First-principles data

We ran HSE06+D3 on arsenic pentachloride [C2/m, No. 12] (external pressure of 0.5 GPa) and found that its atomic volume is 27.0 Å³ per atom.
When Ni4Nb2TaHfSi8 [I4mm, No. 107] (spins antiparallel between neighbouring (101) planes) is calculated with DFT-PBEsol, the atomic volume is 13.7 Å³ per atom.
When Sn3Br2I4 [P-3m1, No. 164] is calculated with DFT (LDA) (remark: doubtful: it includes the strain energy of another functional's geometry), the formation energy is -0.89 eV/atom.
We ran PET-OMAD-S (machine-learned potential) on Tl2Te [P-3m1] and found that its atomic volume is 33.5 Å³ per atom. Experiment gives Tl2Te (C2/c) a volume of 32.68 Å³/atom (293 K, diffraction).
We ran HSE06+D3(BJ) on AlGaSe3 [Cmc21, No. 36] (+1% uniaxial deformation along [001]) and found that its calculated Eg is 1.74 eV.
We ran DFT (r2SCAN) on indium tantalate [Cmcm, No. 63] ((001) biaxial strain, ε = -2.4%) and found that its orientationally averaged effective hole mass (harmonic average) is 1.443 mₑ, its energy relative to the unstrained structure is 8.861 meV per atom and its mean biaxial stress (tension positive) is -3.954 GPa.
We ran DFT-PBEsol on TiNiSi3 [Cmmm] and found that its atomic volume is 14.0 Å³ per atom.
When Co6FeSb [P4/mmm, No. 123] is calculated with DFT (LDA) (remark: doubtful: it includes the strain energy of another functional's geometry), the formation energy is 0.10 eV/atom.
When C25H23NS [C2, No. 5] is calculated with PBEsol+D3(BJ) (remark: doubtful: it includes the strain energy of another functional's geometry), the formation energy is -0.02 eV/atom.
When Co2Pt2Ni3 [C2/m] (+1.6% uniaxial strain along [010]) is calculated with hybrid DFT (HSE06) (remark: doubtful: it relaxed to a cell whose proportions differ from the given one's by over 8%), the density of states within about 0.2 eV of the Fermi energy is 0.279 states/eV per atom, the spin polarisation in the vicinity of the Fermi level is -19.24 %, the maximum local spin moment is 2.362 Bohr magnetons, the energy relative to the unstrained structure is 1.207 meV per atom and the uniaxial stress (+ tensile, − compressive) is 2.209 GPa.
We ran DFT (r2SCAN) on MgCd5S5Se [Cm, No. 8] and found that its ρ_calc is 4.478 g/cm³, its nearest-neighbor distance averaged over all atoms is 2.525 Å, its a is 15.37 Å, its lattice constant b is 4.170 Å, its cell length c is 9.895 Å and its lattice angle β of the conventional cell is 105.1 °.
We ran SevenNet-l3i5 (machine-learned potential) on Zn4BeSe3Te2 [Imm2, No. 44] and found that its atomic volume is 24.6 Å³ per atom.